Calculations on tetragonal RbInS₂ [I-4m2] with PBEsol (remark: without LO-TO splitting) yield a top optical phonon of 293 cm-1.

With HISS, we obtain for tetragonal TaPt₂Al [P4/mmm] (remark: without LO-TO splitting) a top optical phonon of 311 cm-1.

With r2SCAN, we obtain for HfSiO4 [I41/amd] (+3% biaxial strain in the (001) plane) (remark: without LO-TO splitting) a top optical phonon of 992 cm-1. Experimentally, unstrained HfSiO4 (I41/amd) has a highest zone-centre phonon of 1022 cm⁻¹ (powder, Raman spectroscopy).

Calculations on cubic Mo₂NiGa [F-43m] (with the lattice vectors of Fe₂NiGa) with HSE06 (remark: without LO-TO splitting) yield a top optical phonon of 312 cm-1.